* tetragonal BaCrS$_{2}$ [#129], ↑↑↓↓: WC max. atomic spin moment m$_{s}$ 3.479 μB, magnetic energy difference ΔE vs. the FM-start calculation 49.23 meV per Cr atom
* RuYF6 [R-3m], on the lattice of RuAuF6: r²SCAN (remark: doubtful) max. atomic spin moment m$_{s}$ 0.722 μB
* tetragonal CrZr$_{2}$NbN$_{4}$ [#119], ferromagnetic (101) planes stacked antiferromagnetically: HSE06 max. atomic spin moment m$_{s}$ 3.154 μB
* orthorhombic MgCu$_{2}$ZnO$_{4}$ [#25]: HSE06 (remark: doubtful) max. atomic spin moment m$_{s}$ 0.690 μB
* CsUCuSe3 [Cmcm], +1% biaxial strain in the (100) plane: HSE06 max. atomic spin moment m$_{s}$ 1.947 μB
* trigonal BaMnOsO$_{6}$ [#149], -1.5% (0001) biaxial strain: r²SCAN max. atomic spin moment m$_{s}$ 2.826 μB, E$_{strain}$ 5.161 meV/atom, average in-plane normal stress (+ tensile, − compressive) -3.731 GPa
* cubic NaAc$_{2}$FeO$_{6}$ [#225]: optB88-vdW (remark: not the ground state) max. atomic spin moment m$_{s}$ 2.297 μB
* hexagonal NiCN$_{2}$ [#194], fixed PbCN$_{2}$ cell: HSE06 max. atomic spin moment m$_{s}$ 1.734 μB
* cubic Ba$_{2}$NbMoO$_{6}$ [#225], pressure: 10 GPa: vdW-DF2 (remark: not the ground state; doubtful) max. atomic spin moment m$_{s}$ 0.266 μB
* trigonal Mn$_{2}$Ga$_{2}$S$_{5}$ [#164], ferromagnetic order: r2SCAN+rVV10 max. atomic spin moment m$_{s}$ 4.433 μB
* tetragonal La$_{3}$Mn$_{2}$O$_{7}$ [#139]: r²SCAN (remark: doubtful: differences from other cells or methods may come from unequal k-meshes, smearings or other settings) max. atomic spin moment m$_{s}$ 3.770 μB
* tetragonal SrMnSb$_{2}$ [#129], -0.75% (001) biaxial strain: LDA max. atomic spin moment m$_{s}$ 3.526 μB; vs experiment: unstrained SrMnSb2 (orthorhombic Pnma): ordered moment 3.8 μB (for Mn, neutron diffraction)
* β-CeZnPO, +0.75% (10-10) biaxial strain: HSE06 max. atomic spin moment m$_{s}$ 0.938 μB
* tetragonal MnMoS$_{4}$Cl [#129]: r2SCANh max. atomic spin moment m$_{s}$ 3.885 μB
* monoclinic CaCoS$_{2}$O$_{8}$ [#12]: GGA-PBEsol max. atomic spin moment m$_{s}$ 2.609 μB
* monoclinic MnTaSe$_{3}$ [#11], pressure: 4 GPa: HSEsol max. atomic spin moment m$_{s}$ 4.025 μB